HSE06 gives monoclinic Al22Be9Si9As40 in #3 a theoretical bandgap energy of 0.84 eV.
HSE06 predicts that orthorhombic Ti2HfO6 in #60 has a theoretical bandgap energy of 4.91 eV.
DD-r2SCANH with spin-orbit coupling gives CuGa3P2Se2 in P-4m2 a theoretical bandgap energy of 1.48 eV.
r2SCAN predicts that trigonal Ti9CsB12Sb6 in #162 has a theoretical bandgap energy of 0.00 eV.
HSE06 with spin-orbit coupling gives LaInAs2 in P3m1 a theoretical bandgap energy of 0.70 eV.
HSE06 predicts that orthorhombic WPN in #62 has a theoretical bandgap energy of 0.69 eV.
HSE06 gives orthorhombic Ti5PtO12 in #18 a theoretical bandgap energy of 2.83 eV.
HSE06 predicts that tetragonal NbCu2AgTe4 in #111 has a theoretical bandgap energy of 1.50 eV.
r2SCAN predicts that Pd2AgH in Cmcm has a theoretical bandgap energy of 0.00 eV.
r2SCAN gives tetragonal HgSr23Si8O40 in #75 a theoretical bandgap energy of 3.44 eV.
r2SCAN gives rhombohedral W2MgRb4O6F6 in #166 a theoretical bandgap energy of 4.41 eV.
DD-r2SCANH with spin-orbit coupling predicts that BaPbAlSbO6 in F-43m has a theoretical bandgap energy of 4.18 eV.
HSE06 predicts that triclinic V16SnS24 in #2 has a theoretical bandgap energy of 0.47 eV.
HSE06 gives LaY2TaO7 in Cmcm a theoretical bandgap energy of 5.28 eV.
HSE06 predicts that cubic GeSeO6Te in #198 has a theoretical bandgap energy of 5.42 eV.
HSE06 predicts that orthorhombic MnSrO3 in #62 has a theoretical bandgap energy of 4.18 eV. In the lab, MnSrO3 (4H hexagonal perovskite, P63/mmc) shows a band gap of 2.5 eV (film, UV-Vis transmission).